{"formula": "Zn4S2SeTe", "sg": "P-4m2", "xc": "DFT-r2SCAN", "remark": "doubtful", "hole effective mass (harmonic mean over directions) [m0]": 0.480}
{"formula": "2H-VSe₂", "sg": "P6₃/mmc, No. 194", "xc": "PBEsol+DMFT", "largest lasting magnetic moment of any d shell in the paramagnetic regime [μ_B]": 0.596, "largest equal-time local magnetic moment of any d shell [μ_B]": 1.872, "QP mass enhancement": 1.689}
{"formula": "TiNbGaC", "sg": "P6₃mc, No. 186", "xc": "DFT-HSE06", "enthalpy of formation [eV atom⁻¹]": -0.83}
{"formula": "VMo₂NbC₄", "sg": "Cmmm, No. 65", "xc": "DFT-PBEsol", "frequency of the lowest Γ-point optical mode (negative values denote imaginary frequencies) [cm-1]": 65.32}
{"formula": "YScOSe2", "sg": "P4/nmm", "xc": "MACE-MPA-0 (machine-learned potential)", "elastic stiffness c44 [GPa]": 23.47, "Poisson's ratio (Voigt–Reuss–Hill average)": 0.288, "isotropic aggregate VP [km s⁻¹]": 4.951, "isotropic aggregate VS [km s⁻¹]": 2.703, "ΘD (elastic) [K]": 326.1}
{"formula": "SrHOCl", "sg": "P6₃mc, No. 186", "xc": "DFT-PBEsol", "remark": "without LO-TO splitting", "ω_max(Γ) [cm-1]": 3632}
{"formula": "rock-salt BaO", "sg": "Fm3̄m, No. 225", "case": "(110) in-plane biaxial strain of -0.5%", "xc": "DFT-PBEsol", "remark": "without LO-TO splitting", "ω_max(Γ) [cm-1]": 109, "observed": "unstrained BaO (Fm-3m): highest zone-centre phonon 146 cm⁻¹ (infrared TO mode)"}
{"formula": "Na₂YBiTe₃Se", "sg": "Pm, No. 6", "xc": "DFT-r2SCAN", "remark": "doubtful", "electron effective mass [m0]": 0.23}
{"formula": "LaFe₂Si₂", "sg": "I4/mmm, No. 139", "xc": "DFT-HSE06", "density of states within about 0.2 eV of the Fermi energy [states/eV per atom]": 0.278}
{"formula": "HfSi3C4", "sg": "P-4m2", "xc": "DFT-PBEsol", "remark": "doubtful", "static dielectric constant ε0": 14.1}
{"formula": "AlPt", "sg": "P4/mmm, No. 123", "xc": "r²SCAN+rVV10", "atomic volume [Å³/atom]": 14.3}
{"formula": "LaLuCo2Si2", "sg": "Imma", "case": "+2.4% uniaxial strain along [100]", "xc": "DFT-r2SCAN", "calculated electronic band gap [eV]": 0.00}
{"formula": "YScAl₄", "sg": "F4̄3m, No. 216", "xc": "PBEsol+SOC", "calculated electronic band gap [eV]": 0.00}
{"formula": "ZnPbP₂", "sg": "I4̄2d, No. 122", "case": "in the ZnSnP₂ lattice", "xc": "DFT-HSE06", "calculated electronic band gap [eV]": 0.79}
{"formula": "MnFeSi₈", "sg": "Cmmm, No. 65", "xc": "DFT (LDA)", "density of states within about 0.2 eV of the Fermi energy [states/eV per atom]": 0.507}
{"formula": "Mg₂Cd₂SeTe₃", "sg": "Fmm2, No. 42", "xc": "mBJ", "hole effective mass (harmonic mean over directions) [m0]": 0.495}
{"formula": "HfTaN", "sg": "Cmmm, No. 65", "xc": "optB86b-vdW", "density of states within about 0.2 eV of the Fermi energy [states/eV per atom]": 0.506}
{"formula": "ScZr2MgN", "sg": "P4/mmm", "xc": "r²SCAN+D3(BJ)+SOC", "enthalpy of formation [eV atom⁻¹]": -0.89}
{"formula": "NiRhAl₂", "sg": "P3m1, No. 156", "xc": "DFT-PBEsol", "enthalpy of formation [eV atom⁻¹]": -0.27}
{"formula": "Sc₂RuPt", "sg": "P4/mmm, No. 123", "xc": "WC", "density of states within about 0.2 eV of the Fermi energy [states/eV per atom]": 0.255}
{"formula": "ordered In₀.₅Al₀.₅P", "sg": "I4̄2d, No. 122", "xc": "PET-OMat-S (machine-learned potential)", "remark": "without LO-TO splitting", "ω_max(Γ) [cm-1]": 427}
{"formula": "YPd₅Sb", "sg": "P4/mmm, No. 123", "xc": "SevenNet-0 (machine-learned potential)", "atomic volume [Å³/atom]": 18.8}
{"formula": "RuPt₂Al₄", "sg": "R3̄m, No. 166", "case": "+1% strain applied along the [0001] axis", "xc": "DFT-PBEsol", "frequency of the lowest Γ-point optical mode (negative values denote imaginary frequencies) [cm-1]": 93.27}
{"formula": "alpha-GeTe", "sg": "R3m, No. 160", "xc": "DFT-HSE06", "atomic volume [Å³/atom]": 27.5, "observed": "GeTe (Fm-3m): volume 27.16 Å³/atom (diffraction)"}